Computed values

Al<sub>3</sub>NbTi<sub>2</sub> (space group Cmmm) | DFT-PBEsol | electronic density of states near the Fermi level (within about 0.2 eV) 0.691 states/eV per atom | VRH shear modulus G 71.72 GPa | Young's modulus (Voigt–Reuss–Hill average) 182.2 GPa | direction-averaged ω<sub>p</sub> 4.694 eV | product of resistivity and electron mean free path, averaged over directions 10.69 10⁻¹⁶ Ω m² | ν (Hill average) 0.270
TaH (space group Cccm) | DFT-PBEsol | electronic density of states near the Fermi level (within about 0.2 eV) 0.235 states/eV per atom | ⟨v<sub>F</sub>⟩ 6.706 10⁵ m/s | direction-averaged ω<sub>p</sub> 5.911 eV | product of resistivity and electron mean free path, averaged over directions 11.49 10⁻¹⁶ Ω m²
Al<sub>2</sub>Ni<sub>3</sub>Zn (space group P4/mmm) | GAM | electronic density of states near the Fermi level (within about 0.2 eV) 0.491 states/eV per atom | VRH shear modulus G 76.37 GPa | Young's modulus (Voigt–Reuss–Hill average) 193.6 GPa | C<sub>11</sub> 185.4 GPa | C<sub>12</sub> 117.9 GPa | C<sub>13</sub> 116.2 GPa
CuNbRuTa (space group P2/m) | DFT-HSE06 | electronic density of states near the Fermi level (within about 0.2 eV) 0.490 states/eV per atom | ⟨v<sub>F</sub>⟩ 5.991 10⁵ m/s
Mo<sub>2</sub>ReSSe<sub>5</sub> (space group Cm), -1.6% biaxial strain in the (001) plane | HISS+SOC | electronic density of states near the Fermi level (within about 0.2 eV) 0.363 states/eV per atom
Ba<sub>2</sub>BiIn<sub>6</sub>Sb (space group Amm2) | DFT-HSE06 | electronic density of states near the Fermi level (within about 0.2 eV) 0.339 states/eV per atom
rhombohedral FeLaO<sub>3</sub> (space group R-3c), -2% uniaxial strain along [0001] | DFT (LDA) | electronic density of states near the Fermi level (within about 0.2 eV) 0.484 states/eV per atom | spin polarisation in the vicinity of the Fermi level -49.62 % | max. atomic spin moment m<sub>s</sub> 3.455 μB [measured: unstrained FeLaO3 (orthorhombic perovskite, Pnma): ordered moment = 4.6 μB (for Fe)]
AlLa (space group Pm-3m) | DFT (LDA) | electronic density of states near the Fermi level (within about 0.2 eV) 0.508 states/eV per atom | ⟨v<sub>F</sub>⟩ 3.858 10⁵ m/s